Computed values

crystal; symmetry; system; observed; method; remark; result
Ir1 Pt1; Pmmn; -; -; revTPSS; -; "mass density 22.17 g/cc; density of states at the Fermi energy 1.22 per eV per atom"
As2 Cd1 Mg2; Ibca; (001) face; -; r²SCAN; -; surface energy per unit area 1.01 J m-2
Ba4 Hf1 S4 Se4 Ti1; Cmmm; -; -; HSE06; -; calculated bandgap energy 0.89 eV
hexagonal Ga2S3; P61; -; "Ga2S3 (Cc): band gap 3.2 eV; Ga2S3 (monoclinic, Cc): band gap 3.05 eV (single crystal, 300 K, thermoreflectance)"; HSE06; -; "calculated min. direct gap 2.93 eV; bandgap calculated with spin–orbit coupling (SOC) 2.93 eV"
N9 Ta7; P321; (10-11) face; -; r²SCAN; -; E_vac − E_F 3.62 eV
Cs2Cu2TiSnO6; P21/m; -; -; r2SCAN+rVV10; -; compression modulus 34 GPa
AgIrO3; Fd-3m; -; -; r²SCAN; -; "maximum magnetic moment on an individual atom 0.46 μB; saturation magnetisation μ_0M_s 0.00 T; magnitude of the spin polarisation P at the Fermi energy 0.00 %; energy change from FM to the most stable non-FM ordering -4 meV per magnetic atom"
SrTaO3; I4/mcm; (112) surface; -; r²SCAN; -; surface energy per unit area 1.19 J m-2
Cu2 Mg1 Si1 Te4; Pc; -; -; r2SCAN+rVV10; -; formation energy -0.30 eV per atom
Fe9 Te8; P4mm; -; -; r²SCAN; -; compression modulus 26 GPa
Ac3 O7 Ta1; Cmcm; -; -; r2SCAN+rVV10; -; formation energy -3.63 eV per atom
Ni2Ga2Ge; P63/mmc; -; -; r²SCAN; -; atomic volume 14.4 Å³ per atom
Al1 Cu1 S2; Pmc2_1; -; Al1 Cu1 S2 (chalcopyrite, I-42d): band gap 3.5 eV (298 K); HSE06; -; calculated min. direct gap 2.97 eV
Cd7 Sb2 Te4; C2/c; -; -; r2SCAN+rVV10; -; energy above the lowest-energy combination of other phases 14 meV per atom
Cr3 Ga1 O6; R3; -; -; HSE06; -; "maximum magnetic moment on an individual atom 2.46 μB; saturation magnetisation μ_0M_s 0.36 T; energy change from FM to the most stable non-FM ordering -35 meV per magnetic atom"
cubic antiperovskite Ni3ZnN; -; -; band gap 0 eV (perovskite, a metal, no gap); PBEsol; -; calculated bandgap energy 0.00 eV
Al1 Ga1 Se3; P31c; -; -; r2SCAN+rVV10; -; "mass density 4.69 g/cc; energy above the lowest-energy combination of other phases 21 meV per atom; energy of cohesion 3.80 eV per atom"
Ba15EuNi16O32; Pmm2; -; -; r2SCAN+U; the magnetic order is undecided; net magnetic moment μ 0.11 μB per atom
Be12 Cu8 Sc4 Ti2 Zn3; I4/mmm; -; -; r²SCAN; -; atomic volume 12.1 Å³ per atom
KBaPt3AuTl2In2; Pm; -; -; PBEsol; -; "modulus of rigidity 14 GPa; Young's modulus 39 GPa"
Al2 O1; P-3m1; (10-10) face; -; r2SCAN+rVV10; -; surface energy per unit area 1.24 J m-2
Tl2Sn2S5; C2/c; (11-1) surface; -; r2SCAN+rVV10; -; ionization potential (IP) 5.70 eV
As1 Ge1 In1 S1; P6_3mc; -; -; HSE06; -; "calculated min. direct gap 1.29 eV; bandgap calculated with spin–orbit coupling (SOC) 1.19 eV"
Si5O4Se6; C2221; -; -; the study of doping limits (r2SCAN, against HSE06's band edges); -; p-type pinning level E_pin − E_VBM -1.18 eV
Au2 Ba1 O4; I4_1/a; -; -; r²SCAN; -; net magnetic moment μ 0.00 μB per atom
Ga9 Na7 S16; P1; -; -; r2SCAN+rVV10; -; "mass density 3.16 g/cc; energy above the lowest-energy combination of other phases 30 meV per atom; energy of cohesion 3.70 eV per atom"
Be3 Mg1 S4; I-42m; -; -; HSE06; -; formation energy -1.23 eV per atom
Al1 Ni2 Si1; P2_1; (001) face, nonmagnetic calculation; -; r²SCAN; -; surface energy per unit area 1.68 J m-2
Be2 Ni6 Zr3; Im-3m; -; -; r²SCAN; -; formation energy -0.45 eV per atom
Al2 In1 Sb3; P6_3mc; -; -; r2SCAN+rVV10; -; formation energy -0.21 eV per atom
ordered Mg0.5Zn0.5O; Pmmn; -; -; DD-RSH-CAM with spin-orbit coupling; -; calculated excess of the smallest direct bandgap over the fundamental bandgap at the DD-RSH-CAM level 0.42 eV
N2 Pb2 Sc3; R-3m; -; -; r2SCAN+rVV10; -; formation energy -1.32 eV per atom